First-principles data

| Crystal | Symmetry | System | Functional | Remark | Result | experiment |
|---|---|---|---|---|---|---|
| HfZrMoAu | #216 | - | HSE06 | - | V/N 19 Å³ per atom | - |
| cubic trivanadium silicide | - | +1.6% uniaxial strain along [111], other dimensions held | HSE06 | without LO-TO splitting | maximum zone-center phonon frequency (no LO-TO splitting) 343 cm-1 | - |
| TiVCSi | #25 | - | LDA | - | DOS within ~0.2 eV of E$_{F}$ 0.662 states/eV per atom | - |
| PSeBr | #160 | - | r2SCAN+D3(BJ) | - | electron effective mass m* 0.49 m_0 | - |
| stannite CZTS | - | - | PET-OMAD-S (machine-learned potential) | - | single-crystal elastic constant C44 40.14 GPa; Poisson's ratio (Hill) 0.338; isotropic aggregate V$_{P}$ 4.910 km/s; polycrystalline transverse sound velocity 2.431 km/s; Debye temperature Θ$_{D}$ from the average sound velocity 302.4 K | Cu2ZnSnS4 (I-4): Debye temperature 294 K (polycrystal, calorimetric, relaxation calorimetry) |
| Y$_{2}$SeS$_{2}$ | #12 | - | PET-OMat-S (machine-learned potential) | - | ΔE$_{f}$ -2.0 eV/atom | - |
| LiHgSBr | #156 | - | PET-OMat-S (machine-learned potential) | - | V/N 27 Å³ per atom | - |
| CoNiGa2Ge2 | P-4m2 | - | WC | - | calculated E$_{gap}$ 0.0 eV | - |
| Pb$_{2}$GeSiTe$_{8}$ | #12 | - | r2SCAN+rVV10 | - | DOS within ~0.4 eV of E$_{F}$ 0.344 states/eV per atom | - |
| Mg$_{2}$ZnPb$_{3}$Se$_{3}$Te$_{3}$ | #157 | - | r2SCAN | - | directional harmonic mean hole mass ⟨1/m$_{h}$*⟩⁻¹ 0.512 m_0 | - |
| monoclinic hafnium oxide | - | +3% uniaxial strain along [001], other dimensions held | r2SCAN | doubtful: two programs disagree under PBEsol | mean NN distance 2.070 Å; shortest bond length from O to its first coordination sphere 2.036 Å | - |
| Ba$_{4}$As$_{2}$HBr | #166 | +1.5% biaxial strain in the (0001) plane | r2SCAN+D4 | without LO-TO splitting | maximum zone-center phonon frequency (no LO-TO splitting) 653 cm-1 | - |